Cr2FeSe4 (C2/m, monoclinic) was studied in r2SCAN, where its density ρ equals 5.81 g cm⁻³, its energy above the convex hull of competing phases equals 23 meV per atom and its cohesive energy per atom equals 3.80 eV/atom. In experiments on Cr2FeSe4 (C2/m), the density is 5.71 g/cm³ (monoclinic, NiAs-related, X-ray).
Within PBEsol, Nb2BaO5 (I4_1/amd, tetragonal) is found to have a formation enthalpy of -2.83 eV/atom.
Within r2SCAN with independent particles and r2SCAN's gap, ZnAg2P2O7 (P4_2/mnm, tetragonal) (gap: own, wavelength: 486, thickness: 500) is found to have an α at λ = 486 nm of 0.00 per μm, a theoretical maximum solar cell efficiency for a film 500 nm thick of 1.3 % and an independent-particle electronic dielectric constant of 3.16.
Bi2CI2 (P-3m1, trigonal) was studied in r2SCAN+rVV10, where its formation enthalpy equals 0.45 eV/atom.
ReZr2 (I4/mmm, tetragonal) was studied in r2SCAN, where its calculated E_g equals 0.00 eV.
AsTeI (C2/m, monoclinic) was studied in r2SCAN+rVV10, where its DOS effective mass of electrons m_de equals 0.47 mₑ, its effective electron mass m_n* in the direction of lowest mass equals 0.16 mₑ, its electron effective mass in the heaviest direction equals 1.49 mₑ, its energy separation to the next conduction band at the CBM equals 1.10 eV, its m*_DOS,h equals 1.20 mₑ and its minimum eigenvalue of the hole effective-mass tensor equals 0.72 mₑ.
RbN3 (C2/m, monoclinic) was studied in r2SCAN+rVV10, where its formation enthalpy equals -0.22 eV/atom. Experimentally, RbN3 (I4/mcm) has a formation enthalpy of -0.29 kJ/mol.
hexagonal GeSb4Te7 was studied in HSE06, where its calculated minimum vertical gap between the valence and conduction bands equals 0.59 eV.
Within r2SCAN, TaUFrO6 (P4_1, tetragonal) (no spin) is found to have a formation enthalpy of -3.08 eV/atom.
Within r2SCAN, SrCuSi (P63/mmc) is found to have a formation enthalpy of -0.38 eV/atom.
CdI2-type GeI2 was studied in r2SCAN+D4, where its mean atomic volume equals 36.2 A^3/atom. In experiments on GeI2 (P-6m2), the volume is 32.94 Å³/atom (diffraction).
Ag3IrNb2S6 (R-3m) was studied in HSE06, where its calculated E_g equals 0.57 eV.
SmPdP (P63/mmc) was studied in PBEsol, at 300 K with vibrations, where its V(300 K) from PBEsol including phonons equals 19.21 A^3/atom.
α-BiB3O6 (C2, monoclinic) was studied in r2SCAN, where its density ρ equals 4.93 g cm⁻³, its energy above the convex hull of competing phases equals 12 meV per atom and its cohesive energy per atom equals 6.09 eV/atom. In experiments on BiB3O6 (C2), the density is 4.8969 g/cm³ (single crystal).
Within PBEsol, DyCaS2 (Fd-3m, cubic) is found to have a mean atomic volume of 21.0 A^3/atom.
Ni2MgAs (Fm-3m, cubic) was studied in r2SCAN, where its magnetic moment equals 0.00 Bohr magnetons per atom.